First-principles data

PET-OMat-S (machine-learned potential) predicts that Fe3Co2Pd [P4/mmm] has a volume of 12 Å³/atom.
PET-OMat-S (machine-learned potential) gives a neutral Te vacancy (site 3 of 3) in ordered Mg0.5Cd0.5Se0.25Te0.75 [R3m] (relative to the pure elements, supercell of 32 atoms) a defect formation energy of 2.5 eV.
r2SCAN predicts that a (11-20) film of CuSrBaGe (approximately 9 Å thick, indexed in the ordered unit cell, with La on the outermost Ba sites) has a theoretical band gap of 0.0 eV.
PBEsol predicts that O incorporated on the N sublattice (site 3 of 3) in VTi4C2N3 [R3m] (1 in every 12 substituted) has a substitution energy of -1.9 eV.
HISS gives InPd7Sb2As2 [C2/m] a density of states within about 0.4 eV of the Fermi level of 0.247 states/eV per atom.
PBEsol+D3(BJ) gives Al2ZnBa [R-3m] (remark: doubtful: it includes the strain energy of another functional's geometry) an energy of formation of -0.1 eV/atom.
LDA predicts that the (11-20) face of Ni2HfAs2 [P-3m1] (slab thickness = 5.9 Å) has a density of states within about 0.2 eV of the Fermi level of 0.682 states/eV per atom.
r²SCAN+SOC predicts that Sc incorporated on the Y sublattice in Co3Y2Ge [R-3m] (1 in every 8 substituted) has a density of states within about 0.4 eV of the Fermi level of 1.032 states/eV per atom.
r²SCAN+rVV10 predicts that a neutral Mo vacancy (6-fold site) in MoZrN2 [P31m] (relative to the pure elements, supercell of 36 atoms) has a defect formation energy of 4.1 eV.
PBEsol gives a neutral Sn vacancy (site 3 of 5) in BiSn5Cu4Au2 [P3m1] (36-atom supercell) a density of states within about 0.4 eV of the Fermi level of 0.372 states/eV per atom.
HSE06 predicts that Te incorporated on the vanadium sublattice in α-vanadium pentoxide [Pmmn] (1 in every 8 substituted) (remark: doubtful: it relaxed to a cell whose proportions differ from the given one's by over 8%) has a theoretical widest gap near the Fermi level of 1.657 eV, a theoretical gap between filled and empty levels of 1.600 eV, a net spin moment of the cell of 1 μB and a largest spin moment on one atom of 0.715 μB. Experiment gives undoped V2O5 (orthorhombic alpha-V2O5, Pmmn) an optical gap of 2.47 eV (powder, UV-Vis absorption).
HSE06 predicts that the (110) face of Ag2GeSbS4 [Pmn21] (slab thickness = 10.3 Å) has an electron affinity of 3.3 eV.
r2SCAN predicts that S incorporated on the Se sublattice in In3Se [R-3m] (1 in every 7 substituted) has a density of states within about 0.4 eV of the Fermi level of 0.366 states/eV per atom.
N12 predicts that Ag incorporated on the Rh sublattice (next to 12 Nb and 2 Rh) in Rh3Nb13 [Amm2] (1 in every 6 substituted) (remark: doubtful: it includes the strain energy of another functional's geometry) has a substitution energy of 1.7 eV.
HSE06 predicts that a neutral As-on-P antisite (site 2 of 2) in In6P2AsSb3 [Pmm2] (24-atom supercell) has a theoretical widest gap near the Fermi level of 0.310 eV and a theoretical gap between filled and empty levels of 0.310 eV.
r2SCAN gives the (001) face of Co2Cr [Cmcm] (slab thickness = 7.8 Å) (remark: doubtful) a surface energy of 2.3 J/m2.